Computed values

Ni3PtAl4 (space group P4/mmm, tetragonal)
functional: r²SCAN
remark: metallic, and in good metals electrons carry most of the heat
electronic heat conductivity λ_e at 300 K by the Wiedemann–Franz–Lorenz law: 64 W m⁻¹ K⁻¹
B/G: 2.81
longitudinal wave speed c_L: 5.81 km s⁻¹
transverse acoustic velocity: 2.86 km s⁻¹
average sound velocity: 3.21 km s⁻¹
characteristic Debye temperature Θ: 412 K
minimum lattice thermal conductivity: 1.2 W m⁻¹ K⁻¹

Sr3Ge2As4 (space group C2/c, monoclinic)
functional: r²SCAN+rVV10
splitting of the top two valence bands: 0.29 eV

Sr2Pd2Ga3 (space group C2/m, monoclinic)
functional: r²SCAN
formation energy from the elements: -0.67 eV per atom

Na4TlCe3S8 (space group R-3m, rhombohedral)
functional: r²SCAN
formation energy from the elements: -1.74 eV per atom

tetragonal CsPb2Cl5
functional: r²SCAN+rVV10
mean Bader basin volume V_Bader of Cs: 35.8 Å^3
mean Bader basin volume V_Bader of Pb: 22.7 Å^3
mean Bader basin volume V_Bader of Cl: 31.1 Å^3

NbMo2Se2S4 (space group R3m)
functional: HSE06
theoretical E_gap: 0.28 eV

FeWO4Cl (space group P4/nmm, tetragonal)
functional: r²SCAN
Curie–Weiss temperature: -236 K

HfPd6Zn (space group P4/mmm)
functional: r²SCAN
imaginary part of the dielectric constant due to interband transitions at 3 eV: 20
imaginary part of the dielectric constant due to interband transitions at 5 eV: 6.7

Hf2ON2 (space group P1)
functional: r²SCAN+SOC
SOC-induced valence-band spin splitting: 14 meV
coefficient α of the SOC-induced valence-band spin splitting: 0.14 eV Å
conduction-electron spin splitting: 0.00 meV
CB spin-splitting coefficient α: 0.07 eV Å

FeRh4Al3 (space group P4/mmm)
functional: r²SCAN
mean Bader basin volume V_Bader of Fe: 9.9 Å^3
mean Bader basin volume V_Bader of Rh: 20.1 Å^3
mean Bader basin volume V_Bader of Al: 5.2 Å^3

Mg2Pt2Zn3 (space group C2/m, monoclinic)
functional: r²SCAN
reflectivity at 450 nm: 56 %
reflectivity at 550 nm: 73 %
reflectivity at 633 nm: 77 %
reflectivity at 650 nm: 78 %

BaP4O11 (space group P21/c)
functional: r²SCAN
energy above hull (E_hull): 14 meV per atom
cohesive energy per atom: 5.39 eV per atom
theoretical density: 2.58 g/cc

Fe2Rh2Pt5 (space group Fmmm, orthorhombic)
functional: r²SCAN
resistivity–mean free path product along the worst axis: 11.7 ×10⁻¹⁶ Ω m²
transport spin polarization P_t: 34 %

Mg3NiAl3Ge2 (space group P-62m, hexagonal)
functional: r²SCAN
mean net atomic charge of Mg from Bader analysis: 1.61 e
mean net atomic charge of Ni from Bader analysis: -3.49 e
mean net atomic charge of Al from Bader analysis: 1.29 e
mean net atomic charge of Ge from Bader analysis: -2.60 e

CaP15 (space group P-1, triclinic)
functional: r²SCAN+rVV10
11 component of the elastic stiffness tensor in Voigt notation: 62.4 GPa
12 component of the elastic stiffness tensor in Voigt notation: 32.3 GPa
13 component of the elastic stiffness tensor in Voigt notation: 14.6 GPa
22 component of the elastic stiffness tensor in Voigt notation: 136 GPa
23 component of the elastic stiffness tensor in Voigt notation: 13.4 GPa
33 component of the elastic stiffness tensor in Voigt notation: 40.0 GPa

BaMnH9 (space group P63/mmc, hexagonal)
functional: r²SCAN shifted to the HSE06 gap
direct absorption edge (α = 1 μm⁻¹): 4.59 eV
theoretical onset energy in excess of the band gap E_g: 0.27 eV
direct absorption edge (α = 10 μm⁻¹): 4.83 eV
direct-transition absorption coefficient α(589 nm): 0.00 per μm
limiting efficiency of a 0.5-micrometre-thick solar cell based on the direct absorption spectrum: 0.0 %

C13H13NO3S (space group P21, monoclinic)
functional: HSE06
theoretical E_gap: 4.60 eV

AuGe13Si17P (space group P1, triclinic)
functional: r²SCAN
mean Bader basin volume V_Bader of Au: 27.6 Å^3
mean Bader basin volume V_Bader of Ge: 22.6 Å^3
mean Bader basin volume V_Bader of Si: 19.6 Å^3
mean Bader basin volume V_Bader of P: 23.3 Å^3

LaY2Al (space group Immm, orthorhombic)
functional: r²SCAN
volume: 30.3 Å3/atom

Ni4Cu2Zn3 (space group C2/m, monoclinic)
functional: r²SCAN
CIE L*: 79
a* value: 2
b* coordinate in CIELAB colour space: 4
CIELAB chroma: 5

α-oxalic acid (C2H2O4)
functional: HSE06
theoretical smallest direct gap: 4.96 eV
theoretical band-gap energy (incl. SOC): 4.96 eV

Mo4Rh3Ir2 (space group C2/m, monoclinic)
functional: r²SCAN
electronic density of states N(E_F) with SO coupling: 0.67 per eV per atom

Ga5O7(OH) (space group P63mc, hexagonal)
functional: r²SCAN
minimum O–H interatomic distance: 0.98 Å
minimum Ga–O interatomic distance: 1.88 Å

C26H36CoN2O14 (space group P-1)
functional: r²SCAN+rVV10
electron occupation of the 2p subshell per carbon atom: 2.6
C 2p-band center vs. VBM (occupied states): -5.92 eV
electron occupation of the 2p subshell per oxygen atom: 4.8
O 2p-band center vs. VBM (occupied states): -5.24 eV

Fe2Pd3 (space group I4/mmm, tetragonal)
functional: r²SCAN
logarithmic volume derivative of the magnetic moment: 0.30
bulk modulus: 178 GPa

Cu3Mn(PO4)4 (space group Pm, monoclinic)
functional: r²SCAN+U
electron occupation of the 3d subshell per copper atom: 9.1
Cu 3d-band center vs. VBM (occupied states): -3.76 eV
electron occupation of the 3d subshell per manganese atom: 4.8
Mn 3d-band center vs. VBM (occupied states): -3.57 eV
electron occupation of the 3p subshell per phosphorus atom: 1.0
P 3p-band center vs. VBM (occupied states): -5.30 eV

FeRh4Pt (space group P4/mmm, tetragonal)
functional: r²SCAN
formation energy from the elements: -0.05 eV per atom

YAc3P2N6 (space group P-3m1)
functional: r²SCAN shifted to the HSE06 gap
n(0): 2.58
high-frequency relative permittivity: 6.63
refractive index at 589 nm: 2.80
Δn (long-wavelength limit): 0.043
birefringence value (Δn) at λ = 589 nm: 0.035
direct absorption edge (α = 1 μm⁻¹): 2.36 eV

VCoB3 (space group Cmcm, orthorhombic)
functional: r²SCAN
volume: 7.7 Å3/atom
experimental value: volume 7.95 Å³/atom (diffraction)

KPbMgCl6 (space group P-31c, trigonal)
functional: r²SCAN+rVV10
volume: 29.0 Å3/atom

Ti3MoRh (space group Cmcm, orthorhombic)
functional: r²SCAN
formation energy from the elements: -0.45 eV per atom

TaFeGa (space group P-62m)
functional: r²SCAN
net magnetic moment μ: 0.00 μ_B/atom